SrSiN$_2$ (space group P2$_1$/c, no. 14); HSE; calculated least direct gap: 4.22 eV; calculated band gap with spin-orbit coupling: 4.08 eV [measured: band gap = 4.2 eV (powder, diffuse reflectance)]
strontium uranium tin sulfide (SrUSn$_2$S$_6$) (space group R3, no. 146); HSE; calculated least direct gap: 1.49 eV; calculated band gap with spin-orbit coupling: 0.98 eV; calculated least direct gap with spin-orbit coupling: 1.19 eV
LaBiSnO6 (space group P-31c); HSE; calculated least direct gap: 3.74 eV; calculated band gap with spin-orbit coupling: 3.64 eV; calculated least direct gap with spin-orbit coupling: 3.73 eV
stannite SnHgCu$_2$S$_4$; HSE; calculated least direct gap: 0.69 eV; calculated band gap with spin-orbit coupling: 0.69 eV; calculated least direct gap with spin-orbit coupling: 0.69 eV [measured: band gap = 0.9 eV (powder, diffuse reflectance), band gap = 0.83 eV (powder, UV/Vis/NIR diffuse reflectance)]
Ba$_2$AuBi intermetallic (space group Fm$\bar{3}$m, no. 225); HSE; calculated least direct gap: 1.15 eV; calculated band gap with spin-orbit coupling: 0.56 eV; calculated least direct gap with spin-orbit coupling: 0.86 eV
thallium bismuth scandium sulfide (Tl$_2$BiScS$_4$) (space group P2/m, no. 10); HSE; calculated least direct gap: 1.68 eV; calculated band gap with spin-orbit coupling: 0.69 eV; calculated least direct gap with spin-orbit coupling: 1.16 eV
C$_8$H$_7$BrO$_3$ (space group C2/c, no. 15); r2SCAN+rVV10; calculated least direct gap: 2.91 eV
Rb3Cr2PuSe6 (space group C2/m); HSE; calculated least direct gap: 1.81 eV